- TiNbRu4Al2 in R-3m: GGA-PBE bulk modulus K 220 GPa
- Ir₆TaGeSi in P-6: MACE-MPA-0 (machine-learned potential) bulk modulus K 298 GPa
- cotunnite-type SrH₂ in Pnma: r²SCAN bulk modulus K 40 GPa; vs measured: SrH2 (P63/mmc): bulk modulus = 42.4 GPa (extrapolated to zero pressure from above about 7 GPa, at room temperature, by x-ray diffraction under compression, on a powder)
- Zn4SnSiO8 in F-43m: SevenNet-l3i5 (machine-learned potential) bulk modulus K 154 GPa
- ZrSSe in R3m: GGA-PBE (remark: doubtful: differences from other cells or methods may come from unequal k-meshes, smearings or other settings) bulk modulus K 37 GPa
- ordered AlAs₀.₂₅Sb₀.₇₅ in R3m: GGA-PBE bulk modulus K 52 GPa
- LaYS₃ in P3m1: GGA-PBE bulk modulus K 61 GPa
- Fe₂PdNi in P4/mmm: MACE-MPA-0 (machine-learned potential) bulk modulus K 160 GPa